First-principles data

When InBiNb2O8 (I-4) is calculated with GAM, the volume is 13.2 Å³/atom.

When LiCd2GaS4 (I-4) is calculated with mBEEF, the hole mass (harmonic mean over directions) is 0.594 m_e.

We ran r2SCAN0 on CaH2 (Fm-3m) (+0.5% biaxial strain in the (001) plane) and found that its theoretical smallest direct gap is 5.246 eV, its energy relative to the unstrained cell is 0.124 meV/atom and its mean in-plane stress, positive in tension is 0.566 GPa.

When Zr3PtNiAgAl3 (P-6) is calculated with mBEEF, the formation energy is -0.78 eV/atom.

We ran DFT-r2SCAN on Ti2VTe4 (P-1) (biaxially strained by +1.6% in the (001) plane) and found that its magnetic moment is 0.29 μB/atom.

We ran PET-OMat-S (machine-learned potential) on Sc4Rh8Zn2AlGa (I4/mmm) and found that its shear modulus (Hill average) is 69.20 GPa, its Young's modulus (Hill average) is 180.2 GPa, its elastic constant C11 is 239.2 GPa, its elastic constant C12 is 108.8 GPa, its elastic constant C13 is 108.4 GPa and its elastic constant C33 is 237.7 GPa.

We ran DFT-r2SCAN on Hg3SnTe3S (Cm) and found that its density is 8.281 g/cm³, its mean distance to the nearest neighbour is 2.793 Å, its lattice constant a is 28.89 Å, its lattice constant b is 4.239 Å, its lattice constant c is 7.454 Å and its β of the conventional cell is 93.89 °.

When Mg3P2O8 (Cmce) (biaxially strained by -1% in the (001) plane) is calculated with PET-MAD-S 1.6 (machine-learned potential), the volume is 9.7 Å³/atom. Experimentally, unstrained Mg3P2O8 (P21/c) has a volume of 12.18 Å³/atom (diffraction).